Simulation summary

CdS in P63mc
functional: r2SCAN
volume: 25.4 A^3/atom
experiment: CdS (F-43m): volume 24.81 Å³/atom (diffraction)

HfMgO6SrZr in Pmm2, at 8 GPa
functional: PBEsol
volume: 13.3 A^3/atom

tetragonal PbTiO3 in P4mm, +1% biaxial strain in the (001) plane
functional: PET-OMat-S (machine-learned potential)
volume: 14.0 A^3/atom
experiment: unstrained PbTiO3 (P4mm): volume 12.66 Å³/atom (90 K, diffraction)

AlAsInSb in P3m1
functional: MACE-MPA-0 (machine-learned potential)
volume: 29.7 A^3/atom